Compound; Symmetry; System; expt.; Theory; Remark; Result
MoSeTe; No. 186; +1.5% biaxial (0001) strain at constant perpendicular cell length; -; HSE06@PBE; -; calculated Eg (direct) 1.636 eV
ScGdO3; No. 62; [100] axis strained uniaxially by -1.5%; -; DFT (PBE); -; "maximum first-shell Sc–neighbour separation r_max 2.150 angstrom; average transverse strain 0.494 %"
Co2Ru2TiTa; No. 44; under biaxial strain of -4.5% in the (010) plane; -; DFT-LDA; -; calculated band gap Eg 0.0 eV
ordered In0.5Ga0.5Se0.75Te0.25; No. 156; -; -; PBE+D3(BJ); -; formation energy from the elements -0.4 eV/atom
Zr2BiKO6; No. 12; -; -; WC; -; hole eff. mass (directional harmonic avg.) 0.707 m₀
Al2FeLa3O9; No. 123; -; -; DFT (PBEsol); -; volume per atom 11 Å³ per atom
YAlO3; R3m; -; YAlO3 (P63/mmc): volume = 12.34 Å³/atom (diffraction); DFT (PBEsol); -; volume per atom 12 Å³ per atom
Bi2Te3; No. 166; under biaxial strain of +0.8% in the (0001) plane; -; r2SCAN+D3(BJ)-ATM+SOC; -; "E_strain 0.837 meV atom⁻¹; mean biaxial stress (tension positive) 0.476 GPa"
Ni3Co3Mg2C2; No. 115; -; -; DFT-LDA; -; volume per atom 10 Å³ per atom
ordered Ge0.25Si0.75O2; No. 150; P321 configuration, 12% heteroatomic pairs; -; WC; doubtful: it includes the strain energy of another functional's geometry; ΔE vs. P3 order -4.461 meV atom⁻¹
ordered Hf0.5Ti0.5WSi2; No. 6; -; -; r2SCAN meta-GGA; -; formation energy from the elements -0.3 eV/atom
AlGaNP; No. 156; -; -; LAK; -; formation energy from the elements -0.6 eV/atom
ordered RuGe0.25Si0.75; No. 6; -; -; DFT (PBE); -; formation energy from the elements -0.5 eV/atom
Al3YO6; No. 12; -; -; DFT (PBE); -; volume per atom 12 Å³ per atom
cubic PbTiO3; Pm-3m; started as Pmmm; -; DFT (PBE); doubtful: it includes the strain energy of another functional's geometry; ΔE relative to Pm-3m -0.05 meV atom⁻¹
8H-SiC; No. 186; under biaxial strain of -1% in the (0001) plane; unstrained SiC (8-layer polytype, P63mc): volume = 10.34 Å³/atom (diffraction); GFN1-xTB (tight binding); -; volume per atom 11 Å³ per atom
AlAgSeS; No. 24; -; -; DFT (PBEsol); -; "cell parameter a 5.685 angstrom; unit-cell parameter b 5.843 angstrom; unit-cell edge length c 10.74 angstrom; mass density 4.575 g/cm^3; average nearest-neighbor distance ⟨dNN⟩ 2.363 angstrom; shortest Al nearest-neighbour distance 2.276 angstrom"
InBNSb; No. 156; -; -; DFT-LDA; -; volume per atom 17 Å³ per atom
Sr5Si3; No. 140; under biaxial strain of +0.5% in the (001) plane; unstrained Sr5Si3 (I4/mcm): volume = 32.17 Å³/atom (298 K, diffraction); DFT (PBEsol); -; volume per atom 31 Å³ per atom
Ti6CN5; No. 12; under biaxial strain of -3% in the (001) plane; -; DFT (PBE); -; volume per atom 9 Å³ per atom
GaNiAs; No. 216; at the lattice parameters of NiSiAs; -; DFT-LDA; -; "density of states within about 0.2 eV of the Fermi energy 0.313 states/eV per atom; avg. Fermi velocity vF 7.159 10⁵ m/s; maximum atom-resolved spin moment 0.000 μB"
SnZnCl6; No. 148; -; -; WC; doubtful: it includes the strain energy of another functional's geometry; formation energy from the elements -1.0 eV/atom
CoAgZn2; P4/mmm; +0.5% biaxial strain in the (001) plane; -; PET-MAD-S 1.6 (machine-learned potential); -; minimum optical phonon frequency ω_min at the Γ point (imaginary modes negative) 94.15 1/cm
rock-salt SrSe; -; -; volume = 30.23 Å³/atom (diffraction); SCAN; -; volume per atom 31 Å³ per atom
TiHfN; No. 65; under biaxial strain of -2% in the (100) plane; -; DFT (PBEsol); -; calculated band gap Eg 0.0 eV
Cd2Co3Fe3C2; No. 99; -; -; DFT (PBEsol); -; "mass density 8.963 g/cm^3; average nearest-neighbor distance ⟨dNN⟩ 2.052 angstrom; cell parameter a 3.801 angstrom; unit-cell edge length c 7.607 angstrom; mean distance d_avg of the 12 nearest atoms from the Cd site 2.688 angstrom"
Hg4SnSeTe4; No. 160; -; -; DFT-LDA; -; density of states within about 0.2 eV of the Fermi energy 0.387 states/eV per atom
vacancy-ordered double perovskite TiCs2Cl6; -; -; volume = 29.64 Å³/atom (diffraction); DFT (PBE); -; volume per atom 33 Å³ per atom
CuPt-ordered GaP0.5As0.5; -; -; -; DFT (PBEsol); -; formation energy from the elements -0.4 eV/atom
Mo4Ti8CN3; No. 164; at 8 gigapascals; -; DFT (PBEsol); -; density of states within about 0.4 eV of the Fermi energy 0.831 states/eV per atom
SnGeSb4Te8; Cm; -1.5% biaxial strain in the (100) plane; -; PET-OMAD-S+D3(BJ) (machine-learned potential); -; "E_strain 1.915 meV atom⁻¹; mean biaxial stress (tension positive) -0.709 GPa"
PbCl2; -; two-dimensional crystal; -; HSE06@PBE; -; ionisation energy 8.1 eV